Computed values

DFT-PBEsol predicts that ordered CdSe0.5Te0.5 (space group P-4m2) has a modulus of rigidity (Hill average) of 14.53 GPa, an E_VRH of 39.46 GPa and a total-energy difference E − E_R3m of -3.31 meV per atom. DFT-PBEsol gives γ-tin nitride a modulus of rigidity (Hill average) of 98.34 GPa, an E_VRH of 248.8 GPa, a C11 of 263.5 GPa, a C44 of 129.5 GPa and an empirical-model Hv of 14.85 GPa. In the lab, Sn3N4 (Fd-3m) shows a shear modulus of 64 GPa (γ, spinel, nanoindentation) and a Vickers hardness of 11 GPa (load 1 N). PET-OMat-S (machine-learned potential) gives aluminum antimonide (space group Cmcm) a modulus of rigidity (Hill average) of 10.97 GPa, an E_VRH of 29.93 GPa and an energy difference ΔE with respect to the zincblende phase of 174.2 meV per atom. In the lab, AlSb (F-43m) shows a shear modulus of 31.9 GPa. In the lab, AlSb (zincblende, F-43m) shows a Young's modulus of 79.4 GPa (isotropic polycrystal average). r2SCAN+D3(BJ) gives ScCu2InO4 (space group P-3m1) a modulus of rigidity (Hill average) of 43.76 GPa, an E_VRH of 119.5 GPa, a C11 of 209.8 GPa, a C12 of 78.82 GPa and a C13 of 111.3 GPa. GFN1-xTB (tight binding) gives ordered Ge0.875Si0.125 (space group Pmn21) a modulus of rigidity (Hill average) of 32.34 GPa, an E_VRH of 83.44 GPa, a ν_VRH of 0.290, an empirical-model Hv of 4.883 GPa, a polycrystalline longitudinal sound velocity of 4.858 km s⁻¹ and a speed of sound (shear waves, polycrystal) of 2.641 km s⁻¹. PET-OMAD-S+D3(BJ) (machine-learned potential) predicts that Ga6PAs5 (space group P3m1) has a modulus of rigidity (Hill average) of 39.25 GPa, an E_VRH of 99.65 GPa, a C11 of 129.7 GPa, a C12 of 54.05 GPa, a C13 of 31.67 GPa and a C33 of 154.1 GPa. EAM (force field) predicts that Co4Cu3Al7 (space group P3m1) (remark: doubtful: it relaxed to a cell whose proportions differ from the given one's by over 8%) has a modulus of rigidity (Hill average) of 31.84 GPa, an E_VRH of 84.41 GPa, a C11 of 128.5 GPa, a C12 of 70.79 GPa, a C13 of 49.69 GPa and a C33 of 130.1 GPa. SevenNet-l3i5 (machine-learned potential) predicts that ordered Ge1.5Si0.5C (space group P63/mmc) has a modulus of rigidity (Hill average) of 27.21 GPa, an E_VRH of 76.06 GPa, a C11 of 193.8 GPa, a C12 of 97.19 GPa, a C13 of 76.79 GPa and a C33 of 226.8 GPa.